Simulation summary

| crystal | symmetry | system | functional | remark | result | measured |
|---|---|---|---|---|---|---|
| R-phase FeBiO3 | - | at 5 GPa | r²SCAN | - | max. atomic spin moment ms 3.725 μB | FeBiO3 (rhombohedrally distorted perovskite, R3c) at ambient pressure: ordered moment 4.11 μB (single crystal, for Fe) |
| ordered Sn0.0625Si0.4375Ge0.5 | Cm, No. 8 | - | LDA | - | calculated electronic band gap 0.30 eV | - |
| Heusler Co2FeGe | Fm-3m, No. 225 | - | r²SCAN | doubtful | DOS near EF (about ±0.2 eV) 0.154 states/eV per atom; spin polarization ratio near the Fermi energy 93.35 % | - |
| wurtzite CdS | - | (0001) in-plane biaxial strain of -0.8% | LDA | - | average volume per atom 23.5 Å³/atom | unstrained CdS (P63mc): volume 25.12 Å³/atom (diffraction) |
| AgCoW2 | Pmmm, No. 47 | - | GGA-PBE | - | DOS near EF (about ±0.2 eV) 0.912 states/eV per atom; average Fermi velocity 3.356 10⁵ m/s; spin polarization ratio near the Fermi energy 20.31 %; ħω_p (directional average) 5.275 eV; directionally averaged resistivity–mean free path product 8.128 10⁻¹⁶ Ω m² | - |
| Cu5Ca | P6/mmm, No. 191 | (11-20) in-plane biaxial strain of +1% | r²SCAN | - | DOS near EF (about ±0.2 eV) 0.398 states/eV per atom | - |
| Nb2CO2 | - | two-dimensional (2D) nanosheet | GGA-PBEsol | - | work function 5.72 eV | - |
| AlB4N5 | R3m, No. 160 | - | optB88-vdW | - | enthalpy of formation -1.22 eV atom⁻¹ | - |
| Ta2CuAgO6 | R32, No. 155 | - | HSE | - | calculated electronic band gap 2.10 eV | - |
| wurtzite InSb | - | [1-100] axis strained uniaxially by +1.6% | BLYP | - | average volume per atom 39.5 Å³/atom | unstrained InSb (F-43m): volume 33.85 Å³/atom (diffraction) |
| ilmenite-type TiMgO3 | - | - | r²SCAN | doubtful | orientationally averaged effective hole mass (harmonic average) 2.462 mₑ | - |
| AlTi3C2 MAX phase | - | - | LDA (VWN) | - | DOS near EF (about ±0.4 eV) 0.328 states/eV per atom | - |
| CsNaCd8Bi6 | Pmmm | +1.5% biaxial strain in the (001) plane | GGA-PBE | doubtful | strain energy 0.706 meV/atom | - |
| InBiMnTe4 | - | two-dimensional (2D) nanosheet | GGA-PBE | - | DOS near EF (about ±0.2 eV) 0.239 states/eV per atom; spin polarization ratio near the Fermi energy 41.21 %; max. atomic spin moment ms 4.166 μB | - |
| VBiS4 | P-6m2, No. 187 | [1-100] axis strained uniaxially by -2.4% | PBE+D3(BJ) | - | lattice parameter along the a axis 3.357 angstrom; lattice parameter c 12.09 angstrom; ρ 5.386 g/cm³; mean nearest-neighbour distance 2.555 angstrom; minimum first-shell coordination distance d_min of S 2.397 angstrom; first-shell S bond distance (max.) 2.717 angstrom | - |
| ordered WSe0.5Te1.5 | P3m1, No. 156 | at 3 GPa | PBE+D3(BJ) | - | lattice parameter along the a axis 3.401 angstrom; lattice parameter c 13.15 angstrom; ρ 10.45 g/cm³; mean nearest-neighbour distance 2.650 angstrom; minimum first-shell coordination distance d_min of W 2.544 angstrom; first-shell W bond distance (max.) 2.710 angstrom | - |